Crystal  Space group  Case  Method  Result  expt.
Pb2VO4  P42/mbc  -  PBE+U  lattice constant a 8.679 Å; unit-cell parameter c 6.199 Å  -
ordered W0.5Mo0.5S2  -  2D sheet  GGA-PBE  lattice constant a 3.185 Å; b-axis lattice constant 5.518 Å; avg. NN distance r_NN 2.414 Å; height difference Δz between the highest and lowest atoms 3.135 Å; min. S–1NN distance 2.411 Å; distance from sulfur to the furthest atom in its first coordination sphere 2.421 Å  -
Sn2Si4C3Ge3  Cm, no. 8  (010) plane strained biaxially by -2.4%  r²SCAN  lattice constant a 18.64 Å; b-axis lattice constant 3.618 Å; unit-cell parameter c 5.876 Å; density 5.060 g/cc; avg. NN distance r_NN 2.066 Å; min. C–1NN distance 1.871 Å  -
WHfO4  P4/mmm, no. 123  (110) plane strained biaxially by +3%  GGA-PBEsol  lattice constant a 3.554 Å; unit-cell parameter c 5.003 Å; density 11.22 g/cc; avg. NN distance r_NN 2.155 Å; min. W–1NN distance 2.146 Å; distance from tungsten to the furthest atom in its first coordination sphere 2.146 Å  -
VTiLa2O6  Fm-3m, no. 225  -  DFT-LDA  lattice constant a 7.681 Å; density 6.928 g/cc; avg. NN distance r_NN 2.073 Å  -
NbScSi2  Pmn2_1, no. 31  (010) plane strained biaxially by -2.4%  GGA-PBEsol  lattice constant a 3.571 Å; b-axis lattice constant 7.026 Å; unit-cell parameter c 5.005 Å; density 5.131 g/cc; avg. NN distance r_NN 2.486 Å; min. Si–1NN distance 2.372 Å  -
HfSSe  P-3m1, no. 164  P = 2 GPa  PBE+D3(BJ)  lattice constant a 3.625 Å; unit-cell parameter c 11.49 Å; density 7.353 g/cc; avg. NN distance r_NN 2.593 Å; min. S–1NN distance 2.541 Å; distance from sulfur to the furthest atom in its first coordination sphere 2.541 Å  HfSSe (CdI2 type, P-3m1) at ambient pressure: a = 3.694 Å
ordered In0.5Ga0.5Se  P-6m2, no. 187  -  PBE+D3(BJ)  lattice constant a 3.900 Å; unit-cell parameter c 16.25 Å; density 5.314 g/cc; avg. NN distance r_NN 2.557 Å  -
ordered Cd0.5Zn0.5Se  P-4m2, no. 115  -  DFT-LDA  lattice constant a 4.066 Å; unit-cell parameter c 5.832 Å; density 5.783 g/cc; avg. NN distance r_NN 2.464 Å  -
Ti2HfC3  C2/m, no. 12  +1% uniaxial deformation along [100]  GGA-PBE  lattice constant a 10.53 Å; b-axis lattice constant 3.147 Å; unit-cell parameter c 8.910 Å; density 7.728 g/cc; avg. NN distance r_NN 2.191 Å; min. Ti–1NN distance 2.150 Å  -
TaNb6C7  R-3m  -  GGA-PBE  lattice constant a 3.170 Å; unit-cell parameter c 54.39 Å; density 8.657 g/cc; avg. NN distance r_NN 2.239 Å; min. Ta–1NN distance 2.231 Å; distance from tantalum to the furthest atom in its first coordination sphere 2.231 Å  -
Al3As2Sb  Imm2, no. 44  (001) plane strained biaxially by +1%  GGA-PBEsol  lattice constant a 4.175 Å; b-axis lattice constant 12.52 Å; unit-cell parameter c 5.774 Å; density 3.881 g/cc; avg. NN distance r_NN 2.499 Å; min. As–1NN distance 2.470 Å  -
Ge3C  P3m1, no. 156  -  GGA-PBEsol  lattice constant a 3.604 Å; unit-cell parameter c 12.07 Å; density 5.623 g/cc; avg. NN distance r_NN 2.137 Å; min. C–1NN distance 1.983 Å; distance from carbon to the furthest atom in its first coordination sphere 2.160 Å  -
BiSb3S6  -  2D sheet, uniaxially strained in-plane by +2%, normal to a shortest lattice vector  GGA-PBE  lattice constant a 3.861 Å; b-axis lattice constant 20.83 Å; avg. NN distance r_NN 2.515 Å; height difference Δz between the highest and lowest atoms 6.039 Å; min. Sb–1NN distance 2.438 Å; distance from antimony to the furthest atom in its first coordination sphere 2.889 Å  -
ordered W0.25Mo0.75  P2/m, no. 10  (001) plane strained biaxially by +1.5%  GGA-PBEsol  lattice constant a 2.761 Å; b-axis lattice constant 4.505 Å; unit-cell parameter c 5.139 Å; density 12.46 g/cc; avg. NN distance r_NN 2.685 Å; min. W–1NN distance 2.688 Å  -
PbAu2BaO4  C2/m, no. 12  (001) plane strained biaxially by -1.5%  GGA-PBE  lattice constant a 12.24 Å; b-axis lattice constant 3.749 Å; unit-cell parameter c 7.007 Å; density 8.364 g/cc; avg. NN distance r_NN 2.101 Å; min. Ba–1NN distance 2.639 Å  -
NaTlZn2F6  Pmm2  at 7.5 GPa  GGA-PBEsol  lattice constant a 3.953 Å; b-axis lattice constant 7.895 Å; unit-cell parameter c 3.959 Å; density 6.345 g/cc; avg. NN distance r_NN 2.106 Å; min. Tl–1NN distance 2.790 Å  -
Al2GaSb3  Imm2, no. 44  -  GGA-PBEsol  lattice constant a 4.350 Å; b-axis lattice constant 13.05 Å; unit-cell parameter c 6.149 Å; density 4.653 g/cc; avg. NN distance r_NN 2.656 Å  -
GaB3N2As2  Pmm2  -  rVV10  lattice constant a 3.177 Å; b-axis lattice constant 6.692 Å; unit-cell parameter c 5.529 Å; density 3.955 g/cc; avg. NN distance r_NN 1.644 Å; min. As–1NN distance 1.894 Å  -
VCo2Li3O6  C2/m, no. 12  -2% uniaxial deformation along [010]  GGA-PBEsol  lattice constant a 14.81 Å; b-axis lattice constant 2.774 Å; unit-cell parameter c 5.004 Å; density 4.891 g/cc; avg. NN distance r_NN 1.961 Å; min. V–1NN distance 1.969 Å  -
ReW  Pm-3m, no. 221  P = 16 GPa  GGA-PBE  lattice constant a 3.099 Å; density 20.64 g/cc; avg. NN distance r_NN 2.684 Å; minimum nearest-neighbour distance for W 2.684 Å  -
PbCaTe2  P4/mmm, no. 123  (001) plane strained biaxially by +2.4%  GGA-PBE  lattice constant a 4.704 Å; unit-cell parameter c 6.452 Å; density 5.844 g/cc; avg. NN distance r_NN 3.226 Å; min. Pb–1NN distance 3.226 Å; distance from lead to the furthest atom in its first coordination sphere 3.326 Å  -
PbCsBr2Cl  P4/mmm, no. 123  -  r²SCAN  lattice constant a 5.955 Å; unit-cell parameter c 5.659 Å; density 4.430 g/cc; avg. NN distance r_NN 3.144 Å; min. Cl–1NN distance 2.829 Å; distance from chlorine to the furthest atom in its first coordination sphere 2.829 Å  -
Rh8Eu2SrB6  Fmmm, no. 69  -  PBE+U  lattice constant a 5.595 Å; b-axis lattice constant 10.01 Å; unit-cell parameter c 17.13 Å  -
LiBO2  I-42d  -  GGA-PBE  lattice constant a 4.213 Å; unit-cell parameter c 6.611 Å; density 2.816 g/cc; avg. NN distance r_NN 1.613 Å  a = 4.196, c = 6.511 Å (X-ray diffraction); LiBO2 (P21/c): density 2.18 g/cm³
PbSrF4  R-3m, no. 166  (0001) plane strained biaxially by -1%  GGA-PBE  lattice constant a 4.155 Å; unit-cell parameter c 20.73 Å; density 5.961 g/cc; avg. NN distance r_NN 2.547 Å; min. Sr–1NN distance 2.542 Å; distance from strontium to the furthest atom in its first coordination sphere 2.545 Å  -
defect chalcopyrite Al2CdTe4  -  -  DFT-LDA  lattice constant a 6.041 Å; unit-cell parameter c 11.69 Å; density 5.268 g/cc; avg. NN distance r_NN 2.634 Å; min. Al–1NN distance 2.610 Å; distance from aluminum to the furthest atom in its first coordination sphere 2.619 Å  a = 6.01, c = 12.2 Å, density 5.1 g/cm³ (defect chalcopyrite, structure assignment uncertain)
Sn2NF  Pmn2_1, no. 31  -1% uniaxial deformation along [100]  rev-vdW-DF2  lattice constant a 3.444 Å; b-axis lattice constant 9.290 Å; unit-cell parameter c 4.690 Å; density 5.984 g/cc; avg. NN distance r_NN 2.247 Å; min. F–1NN distance 2.310 Å  -
In4Ni10Re5Sb  R-3m, no. 166  -  GGA-PBE  lattice constant a 4.300 Å; unit-cell parameter c 52.91 Å  -
AlGaIn2Sb4  Pmm2, no. 25  +1.5% uniaxial deformation along [010]  r²SCAN  lattice constant a 4.490 Å; b-axis lattice constant 9.119 Å; unit-cell parameter c 6.315 Å; density 5.224 g/cc; avg. NN distance r_NN 2.725 Å; min. Al–1NN distance 2.693 Å  -
SnSi2C3  I-4m2, no. 119  (001) plane strained biaxially by -2.4%  GGA-PBEsol  lattice constant a 3.153 Å; unit-cell parameter c 14.09 Å; density 5.002 g/cc; avg. NN distance r_NN 1.927 Å; min. C–1NN distance 1.884 Å; distance from carbon to the furthest atom in its first coordination sphere 2.119 Å  -
NbCu2KSe4  Ama2, no. 40  P = 1 GPa  GGA-PBE  lattice constant a 7.673 Å; b-axis lattice constant 18.82 Å; unit-cell parameter c 5.677 Å; density 4.658 g/cc; avg. NN distance r_NN 2.551 Å; min. Cu–1NN distance 2.436 Å  NbCu2KSe4 (Ama2): a = 7.645, b = 18.791, c = 5.663 Å (diffraction, on the paper's own axes)